- Mg4BiSe2Cl in I4/mmm, No. 139: PBEsol+D3 hole eff. mass (directional harmonic avg.) 0.404 m0
- Zn2TiTe4 in I-42m: DFT (r2SCAN) hole eff. mass (directional harmonic avg.) 0.498 m0
- ordered In0.75Ga0.25Se0.75S0.25 in R3m, No. 160, shear strain of +2.4% between the [11-20] and [0001] directions: vdW-DF2 computed lowest direct band-gap energy E_dir 0.336 eV
- KAlSnPbO6 in R3, No. 146: DFT-PBEsol (remark: doubtful: the gap is so narrow that the bands may be inverted) hole eff. mass (directional harmonic avg.) 3.513 m0
- Li6Cu2In in Immm, No. 71: DFT-PBEsol computed band gap Eg 0.00 eV
- CuHfF6 in R-3, No. 148: PBEsol+SOC maximum local spin moment 0.773 μB, maximum absolute local orbital moment 0.124 μB
- C3H5NS2 in P-1, No. 2: HSE06+D3 V/N 11.5 A^3/atom; vs measured: volume 11.34 Å³/atom (120 K, diffraction)
- AuSn2Bi in P2_1/m, No. 11: DFT-PBEsol V/N 24.9 A^3/atom